Computed values

Task: estimate the MACE-MPA-0 (machine-learned potential) result for Mg2PSb3Si2 [C2, #5].
Answer: formation energy from the elements -0.12 eV/atom

Task: estimate the r2SCAN result for NaO4RbSe [I-4, #82].
Answer: electron effective mass 0.62 m₀

Task: estimate the r2SCAN result for I4InNaRb2 [P2/m, #10].
Answer: cell volume per atom 44.4 A^3/atom

Q: What does LDA give for SSe3Si2 [Fmm2, #42]?
A: The electronic density of states near the Fermi level (within about 0.2 eV) is 0.330 states/eV per atom.

Task: estimate the PET-OMAD-S (machine-learned potential) result for Cu2InGaSe4 [I-4].
Answer: S-wave velocity of the polycrystalline material 2.006 km s⁻¹ and ΘD (elastic) 236.6 K

Q: What does r2SCAN give for Ge3Pb [R-3m, #166] (fixed SnGe3 cell) (remark: without LO-TO splitting)?
A: The top zone-centre optical mode is 280 cm^-1.

Q: What does LDA give for Ge2W [I4/mmm]?
A: The computed E_gap is 0.00 eV.

Q: What does LAK give for AuIn2Zr [P4/mmm, #123]?
A: The electronic density of states near the Fermi level (within about 0.2 eV) is 0.393 states/eV per atom and the mean Fermi velocity ⟨vF⟩ is 6.105 10⁵ m/s.

Q: What does LDA give for Cd3Mg2SSe4 [Imm2, #44] (remark: doubtful: it includes the strain energy of another functional's geometry)?
A: The formation energy from the elements is -0.83 eV/atom.

Task: estimate the r2SCAN result for CaFe2Si2 [I4/mmm, #139] (uniaxially strained by -2% along [100]).
Answer: cell volume per atom 15.5 A^3/atom

Experimentally, unstrained LiZnN (antifluorite type, F-43m) has a density of 4.61 g/cm³. Experimentally, unstrained LiZnN (fluorite type, F-43m) has a = 4.877 Å.
Task: estimate the PBEsol result for lithium zinc nitride (LiZnN) [F-43m, #216] (uniaxially strained by +1% along [111]).
Answer: lattice constant a 4.868 angstrom, density ρ 4.972 g/cm3, mean nearest-neighbor separation 2.102 angstrom, shortest Zn–neighbor distance in the first coordination shell 2.103 angstrom, first-shell Zn bond distance (max.) 2.123 angstrom and average transverse strain -0.241 %

Q: What does PBEsol give for YNbS4 [C2/c] (remark: without LO-TO splitting)?
A: The top zone-centre optical mode is 427 cm^-1.

Q: What does PBEsol give for In5P2As3 [C2] (remark: without LO-TO splitting)?
A: The top zone-centre optical mode is 315 cm^-1.

Task: estimate the r2SCAN result for anticotunnite lithium oxide (uniaxially strained by +1% along [010]).
Answer: first-shell O bond distance (max.) 2.080 angstrom and average transverse strain -0.127 %

Task: estimate the LDA result for Cu2SbSn [R-3m, #166].
Answer: electronic density of states near the Fermi level (within about 0.2 eV) 0.443 states/eV per atom and mean Fermi velocity ⟨vF⟩ 10.56 10⁵ m/s

Q: What does LDA give for Cd2Hg2Se3Te [P3m1, #156] (remark: without LO-TO splitting)?
A: The top zone-centre optical mode is 197 cm^-1.

Q: What does r2SCAN give for CoZr5 [P4/mmm, #123]?
A: The softest optical mode frequency at q = 0 (negative if unstable) is 56.59 cm^-1.

Task: estimate the LAK result for Pt2Ta5Zr [P-4m2, #115].
Answer: computed E_gap 0.00 eV

Task: estimate the EAM (force field) result for AgW5 [Cmmm, #65] ((001)-plane biaxial strain: +1%).
Answer: cell volume per atom 16.6 A^3/atom

Q: What does LDA give for SrAgZnSi2 [I-4m2]?
A: The electronic density of states near the Fermi level (within about 0.2 eV) is 0.240 states/eV per atom.

Task: estimate the PBEsol result for Ba2O6TaTi [Fm-3m, #225].
Answer: formation energy from the elements -3.16 eV/atom

Q: What does PBEsol give for Au3BiS4 [I-42m, #121] (remark: doubtful: two programs disagree under PBEsol)?
A: The cell volume per atom is 23.7 A^3/atom.

Task: estimate the PBEsol result for Mg2Si2Y [I4/mmm, #139].
Answer: basal-plane resistivity due to electron-phonon scattering at 300 K 23.00 uOhm cm, c-axis resistivity due to electron-phonon scattering at 300 K 11.89 uOhm cm, λep 0.378 and electronic mean free path at T = 300 K 8.667 nm

Task: estimate the MACE-MPA-0 (machine-learned potential) result for MnNiTaTi [F-43m, #216].
Answer: polycrystalline longitudinal sound velocity 4.954 km s⁻¹, S-wave velocity of the polycrystalline material 2.311 km s⁻¹ and ΘD (elastic) 322.8 K

Q: What does PET-MAD-S 1.6 (machine-learned potential) give for Al4RuZr5 [P4/mmm, #123]?
A: The formation energy from the elements is -0.49 eV/atom.

Task: estimate the r2SCAN0 result for BeS3Zn2 [P3m1, #156].
Answer: cell volume per atom 17.8 A^3/atom

Q: What does PBEsol give for YPdAu4 [F-43m]?
A: The softest optical mode frequency at q = 0 (negative if unstable) is 22.67 cm^-1, the λep is 0.856 and the electronic mean free path at T = 300 K is 4.188 nm.

When unstrained RuSi (P213) is measured, the band gap is 0.26 eV (electrical transport).
Task: estimate the HSE06 result for FeSi-type ruthenium monosilicide [P213, #198] (uniaxially strained by +3% along [001]).
Answer: computed lowest direct bandgap 0.801 eV, strain energy per atom 7.723 meV per atom and axial stress under uniaxial loading (tensile positive) 6.261 GPa

Q: What does WC give for GaN4Sc3 [Cmmm, #65] ((010)-plane biaxial strain: -1.5%)?
A: The computed lowest direct bandgap is 0.427 eV.

Task: estimate the EV93 result for Au2Ga2Se3Te [C2, #5].
Answer: electron effective mass 0.09 m₀

Task: estimate the optB86b-vdW result for Cu3Ru [Cmmm, #65].
Answer: cell volume per atom 12.3 A^3/atom

Task: estimate the MACE-MPA-0 (machine-learned potential) result for GeO10Si3Sr2 [P-1, #2].
Answer: incompressibility 141 GPa